DFT results

YRuBi in F-43m
functional: vdW-DF2
bulk modulus: 72 GPa

GeO$_{4}$Pb$_{3}$ in Cm, #8
functional: rVV10
formation energy: -1.21 eV per atom

beta-N$_{4}$Si$_{3}$, uniaxial [0001] strain of +1%
functional: r²SCAN
volume: 10.5 Å³ per atom
experimental value: unstrained N4Si3 (P63/m): volume 10.39 Å³/atom (200 K, diffraction)

PbS$_{4}$SeZn$_{4}$ in R3m, #160
functional: MACE-MPA-0 (machine-learned potential)
formation energy: -0.67 eV per atom

AlN in P$\bar{6}$m2, #187
functional: rev-vdW-DF2
theoretical smallest direct gap: 1.798 eV
experimental value: AlN (F-43m): smallest direct gap 5.93 eV (film, spectroscopic ellipsometry)

BaHf$_{2}$O$_{6}$Sr in P4/mmm, #123, at p = 3 GPa
functional: TPSS
volume: 14.1 Å³ per atom

hcp Cu in P6$_{3}$/mmc, #194
functional: EAM (force field)
shear modulus (Hill average): 45.05 GPa
Young's modulus (Hill average): 122.3 GPa
elastic constant C11: 221.4 GPa
elastic constant C12: 127.5 GPa
elastic constant C13: 80.80 GPa
elastic constant C33: 265.0 GPa
experimental value: Cu (Fm-3m): shear modulus 45 GPa (approximate); Cu (fcc, Fm-3m): Young's modulus 120 GPa

TaSe2, sheet, -1% biaxial strain in its plane
functional: PBE
density of states within about 0.2 eV of the Fermi level: 0.833 states/eV per atom
energy relative to the unstrained cell: 2.861 meV/atom
mean in-plane stress, positive in tension: -1.353 N/m

BiScO3 in R3m
functional: MACE-MPA-0 (machine-learned potential)
formation energy: -2.50 eV per atom

CaFeO$_{8}$V$_{3}$ in Cmc2$_{1}$, #36
functional: PBE+U
formation energy: -2.44 eV per atom

Co$_{4}$Pd in Cmcm, #63, uniaxial [100] strain of +3%
functional: PBE
lattice constant a: 13.52 Å
lattice constant b: 4.355 Å
lattice constant c: 4.083 Å
density: 9.450 g/cm³
mean distance to the nearest neighbour: 2.481 Å
shortest distance from Co to its first shell of neighbours: 2.455 Å

HfNiSi in F-43m
functional: PBEsol
remark: without LO-TO splitting
highest zone-center phonon frequency: 311 cm⁻¹